First-principles data

According to vdW-DF-cx, trigonal AlB<sub>5</sub>N<sub>4</sub>As<sub>2</sub> [P3m1] has a calculated band gap of 0.00 eV.
According to GGA-PBEsol, ilmenite-type manganese metastannate [R-3] (under uniaxial strain of +0.75% in the [1-100] direction) has an average lateral strain of -0.276 %.
According to DFT-LDA, trigonal Ga<sub>2</sub>AlAsSb<sub>2</sub> [P3m1] has a bulk modulus B of 60 GPa.
At the r2SCAN+rVV10 level, germanane (germanium monohydride) [P-3m1] shows a theoretical density of 3.595 g/cm3, a mean nearest-neighbour distance of 1.535 Å, a lattice parameter along the a axis of 4.011 Å and a mean first-shell distance at the Ge site of 1.535 Å.
According to GGA-PBEsol, orthorhombic W<sub>2</sub>Re [Fmmm] has a mean density of states in a window of roughly ±0.2 eV centred on E<sub>F</sub> of 0.745 states/eV per atom and a mean Fermi velocity ⟨v<sub>F</sub>⟩ of 6.733 10⁵ m/s.
According to GGA-PBEsol, orthorhombic GaB<sub>2</sub>N<sub>3</sub> [Imm2] has a calculated band gap of 2.78 eV.
According to r²SCAN, trigonal MgCd<sub>4</sub>ZnS<sub>6</sub> [P3m1] ((10-10)-plane biaxial strain: +2.4%, cell clamped out of plane) has a hole effective mass (harmonic mean over directions) of 0.530 m₀, a strain energy per atom of 10.76 meV per atom and an average in-plane stress (σ<sub>xx</sub> + σ<sub>yy</sub>)/2 (tensile > 0) of 3.099 GPa.
According to MACE-MPA-0 (machine-learned potential), orthorhombic NbWMoSi<sub>6</sub> [Imm2] has a V/N of 13.9 Å³/atom.
According to MACE-MPA-0 (machine-learned potential), tetragonal CuBiO<sub>2</sub> [P4mm] has a bulk modulus B of 49 GPa.
According to rigid-ion Morse (force field), Zn2ZrGeO6 [R3] has a bulk modulus B of 215 GPa.
According to r²SCAN, monoclinic Cs<sub>6</sub>Ni<sub>2</sub>O<sub>5</sub> [C2/m] has a magnetic moment of 0.00 μB/atom.
According to DFT-LDA, rhombohedral CdZnTe<sub>2</sub> [R3m] (remark: doubtful: it includes the strain energy of another functional's geometry) has a formation enthalpy of -0.35 eV per atom.
At the MACE-MPA-0 (machine-learned potential) level, monoclinic ZrNbNO<sub>3</sub> [P2<sub>1</sub>] (remark: without LO-TO splitting) shows a highest optical phonon frequency at Γ of 710 cm⁻¹.
According to PBE+D2, hcp magnesium (under uniaxial strain of +1.5% in the [11-20] direction) has a V/N of 20.8 Å³/atom. In the lab, unstrained Mg (P63/mmc) shows a volume of 23.24 Å³/atom (diffraction).
According to rev-vdW-DF2, monoclinic tin(IV) bromide [P2<sub>1</sub>/c] (under +1.5% shear between [010] and [001]) has a CBM effective mass of 0.62 m₀.
According to GGA-PBE, NbSbO5 [Cc] (remark: doubtful) has a hole effective mass (harmonic mean over directions) of 3.479 m₀.
At the MACE-MPA-0+D3(BJ) (machine-learned potential) level, YAlN2 [P-4m2] (remark: without LO-TO splitting) shows a highest optical phonon frequency at Γ of 585 cm⁻¹.
According to r²SCAN, tetragonal HZO [P-4m2] (remark: without LO-TO splitting) has a highest optical phonon frequency at Γ of 667 cm⁻¹.
According to GGA-PBE, pyrite-type RuS2 [Pa-3] has a Poisson's ratio from the Hill-averaged bulk and shear moduli of 0.214, a longitudinal sound velocity v<sub>l</sub> (polycrystalline) of 7.426 km/s, a speed of sound (shear waves, polycrystal) of 4.477 km/s and a Θ<sub>D</sub> (elastic) of 597.6 K.
According to GGA-PBE, Cs2LiMnC6N6 [Fm-3m] (-3% uniaxial strain along [110]) has a magnetic moment of 0.12 μB/atom.
According to GGA-PBE, tetragonal KLaIrO<sub>4</sub> [I4mm] has a calculated band gap of 0.00 eV.
According to MACE-MPA-0 (machine-learned potential), orthorhombic Sr<sub>4</sub>Al<sub>2</sub>PN [Amm2] (remark: without LO-TO splitting) has a highest optical phonon frequency at Γ of 335 cm⁻¹.
According to GGA-PBEsol, Cd2SSe [P3m1] (+1% biaxial strain in the (0001) plane) has a V/N of 26.8 Å³/atom.
According to MACE-MPA-0 (machine-learned potential), rhombohedral CaLa<sub>2</sub>HfZn<sub>4</sub> [R-3m] has an elastic stiffness coefficient c<sub>44</sub> of 15.05 GPa.
At the DFT-LDA level, orthorhombic Mo3ReS8 [Pmm2, orthorhombic] shows a mean density of states in a window of roughly ±0.4 eV centred on E<sub>F</sub> of 0.278 states/eV per atom.
According to DFT-LDA, trigonal Al<sub>3</sub>P<sub>2</sub>As [P-3m1] (+2% (0001) biaxial strain) has a mean density of states in a window of roughly ±0.2 eV centred on E<sub>F</sub> of 0.347 states/eV per atom.
At the WC level, WO3 [P4/nmm] (+1.5% shear strain between [001] and [110]) (remark: doubtful) shows a CBM effective mass of 0.24 m₀. Experiment gives unstrained WO3 (P21/c) an electron mass of 0.9 m_e (298 K, approximate value).
At the DFT-LDA level, MnP-type nickel monosilicide [Pnma] ((001)-plane biaxial strain: -3%, cell clamped out of plane) (remark: doubtful) shows a strain energy per atom of 34.40 meV per atom.
At the GGA-PBEsol level, rhombohedral LaYAl<sub>2</sub>O<sub>6</sub> [R32] shows a lowest optical phonon frequency at Γ (imaginary shown as negative) of -87.81 cm⁻¹ and an orientationally averaged electronic relative permittivity ε<sub>r</sub>,∞ of 4.497.
According to Tersoff (force field), SiO2 [P6322] (at 6 GPa) has a V/N of 15.4 Å³/atom. In the lab, SiO2 (P3221) at ambient pressure shows a volume of 12.57 Å³/atom (diffraction).
At the DFT-LDA level, monoclinic hafnium titanate [Cm] (+3% (010) biaxial strain) shows a calculated lowest direct bandgap of 3.078 eV.
According to MS2, orthorhombic Hf<sub>2</sub>Nb<sub>3</sub> [Fmmm] ((100)-plane biaxial strain: +1.5%, cell clamped out of plane) has a mean density of states in a window of roughly ±0.2 eV centred on E<sub>F</sub> of 1.593 states/eV per atom.